We ran DFT-PBEsol on monoclinic YNbO$_4$ (P2$_1$, no. 4) and found that its lattice constant a is 5.158 Å, its lattice constant b is 5.177 Å and its lattice constant c is 5.333 Å.
We ran r2SCAN+D3(BJ) on HfPt3S3Se5 (Pm) and found that its lattice constant a is 5.707 Å, its lattice constant b is 3.659 Å, its lattice constant c is 12.37 Å, its density is 8.067 g/cm³, its mean distance to the nearest neighbour is 2.460 Å and its β of the conventional cell is 91.41 °.
When BaSrTi2O6 (Pmm2) is calculated with DFT-PBEsol, the lattice constant a is 3.922 Å, the lattice constant b is 5.583 Å, the lattice constant c is 5.594 Å, the density is 5.648 g/cm³, the mean distance to the nearest neighbour is 2.068 Å and the mean distance from Ti to its 6 nearest neighbours is 1.973 Å.
When Hf2PbSi (Pmn21) is calculated with DFT-PBE, the lattice constant a is 3.999 Å, the lattice constant b is 7.435 Å, the lattice constant c is 5.712 Å, the density is 11.58 g/cm³, the mean distance to the nearest neighbour is 2.743 Å and the shortest distance between two atoms is 2.695 Å.
We ran DFT-PBE on TaV$_2$ Laves phase (Fd$\bar{3}$m, no. 227) and found that its lattice constant a is 7.142 Å. Experiment gives it a = 7.16 Å (MgCu2 type, neutron diffraction).
When Sn substituting for Bi (3-fold site) in beta-BiI (C2/m) (1 in 12) is calculated with r2SCAN+D3(BJ), the lattice constant a is 14.76 Å, the lattice constant b is 4.392 Å, the lattice constant c is 10.74 Å, the mean distance from the doped site to its 3 nearest neighbours is 2.971 Å and the change in volume per atom is -0.593 %.
We ran DFT-PBEsol on a (110)-cut slab of CdTe (approximately 9 Å thick) and found that its lattice constant a is 4.589 Å, its lattice constant b is 6.489 Å, its mean distance to the nearest neighbour is 2.765 Å and its height between the outermost atoms is 7.369 Å.
When cubic Cd$_4$Te$_3$S (P$\bar{4}$3m, no. 215) is calculated with DFT-PBEsol, the lattice constant a is 6.327 Å, the density is 5.668 g/cm³, the mean distance to the nearest neighbour is 2.659 Å and the mean distance from S to its 4 nearest neighbours is 2.575 Å.
We ran DFT-PBE on tetragonal Sc$_3$InN$_4$ (P4/mmm, no. 123) and found that its lattice constant a is 3.220 Å, its lattice constant c is 9.176 Å, its density is 5.334 g/cm³, its mean distance to the nearest neighbour is 2.242 Å and its shortest distance between two atoms is 2.210 Å.
We ran DFT-PBE on Cu3Au-type Ni$_3$In and found that its lattice constant a is 3.744 Å, its density is 9.201 g/cm³, its mean distance to the nearest neighbour is 2.648 Å and its shortest distance between two atoms is 2.648 Å. As measured, Ni3In (Pm-3m) has a = 3.75 Å (powder).
When Ge-site Pb (PbGe) (next to 4 Pd and 5 Pt) in monoclinic PdPtGe (Cm, no. 8) (1 out of 9) is calculated with DFT-PBEsol, the lattice constant a is 6.791 Å, the lattice constant b is 11.72 Å, the lattice constant c is 3.478 Å, the mean distance from the doped site to its 9 nearest neighbours is 2.699 Å and the change in volume per atom is 2.772 %.
We ran DFT-PBEsol on rhombohedral YInN$_2$ (R$\bar{3}$m, no. 166) and found that its lattice constant a is 3.407 Å and its lattice constant c is 15.96 Å.